[GGA-PBE] TlS (space group I4/mcm): magnetic moment = 0.00 μB per atom
[r2SCAN meta-GGA] As₄CaRu₄Sr (space group C2/m): density = 7.31 g/cm³, energy above competing phases = 11 meV/atom, cohesive energy = 4.80 eV/atom, states at Fermi level = 0.29 per eV per atom
[r2SCAN meta-GGA] Cs₂O₃Zr (space group Cmcm): volume = 21.8 Å³ per atom
[r2SCAN+rVV10] GeOS₂Th (space group P4/nmm): magnetic moment = 0.00 μB per atom
[r2SCAN meta-GGA] HfInPt₂Y (space group P4₂/mnm): volume = 20.3 Å³ per atom
[r2SCAN meta-GGA] MgMoTeO6 (space group P21212): volume = 13.2 Å³ per atom; vs expt.: volume = 13.12 Å³/atom (296 K, diffraction)
[r2SCAN+rVV10] TiBr2Cl (space group P-1): magnetic moment = 0.00 μB per atom
[r2SCAN+D4] BrF₂P (space group Pnma): formation energy = -1.75 eV per atom
[HSE06 hybrid DFT] AsNOTh₂ (space group P2/m): magnetic moment = 0.00 μB per atom
[r2SCAN meta-GGA] Sc₂Sn (space group Pnma): formation energy = -0.63 eV per atom
[GGA-PBE] FeH₆MnNa₂ (space group Fm-3m): largest atomic moment = 3.32 μB, magnetisation = 0.67 T, lead of parallel spins over the best other order = 15 meV per magnetic atom
[r2SCAN meta-GGA] Y2Te3 (space group Fddd): formation energy = -1.70 eV per atom
[r2SCAN+rVV10] NpSe₅U (space group P4₂mc): largest atomic moment = 3.60 μB, magnetisation = 0.41 T, size of the spin polarisation at Fermi level = 71 %, lead of parallel spins over the best other order = 5 meV per magnetic atom
[DD-r2SCANH] ordered K₀.₅Na₀.₅Cl (space group R-3m): excess of the least direct gap over the band gap by DD-r2SCANH = 0.00 eV
[r2SCAN+U] F₆MnNi (space group R-3): capacity on filling it with Li = 114 mAh/g, mean voltage of filling it with Li = 4.42 V
[r2SCAN meta-GGA] NiZnB (space group Cmcm): bulk modulus = 165 GPa
[r2SCAN+D4] Br₇NbSeSi (space group C2), no spin: formation energy = -0.92 eV per atom
[r2SCAN+D4] (C₂H₄O)₂(Cl₂) (space group P-1): formation energy = -0.34 eV per atom
[r2SCAN+rVV10] Bi₂O₃ (space group C2/c): magnetic moment = 0.00 μB per atom
[r2SCAN+rVV10] Cl₂Mg₂S (space group P-3m1): volume = 20.3 Å³ per atom
[vdW-DF-cx] PdS₂ (space group P-3m1): formation energy = -0.28 eV per atom; vs expt.: PdS2 (Pbca): formation enthalpy = -78.211 kJ/mol (298 K)
[r2SCAN meta-GGA] hcp Tc (space group P6₃/mmc): formation energy = 0.00 eV per atom
[HSEsol] AlC₄NSi₄ (space group R3m): calculated band gap = 2.53 eV
[r2SCAN linear response, Monte Carlo] CsFeOSe (space group Ima2), transition: Néel: Néel temperature by linear response = 1063 K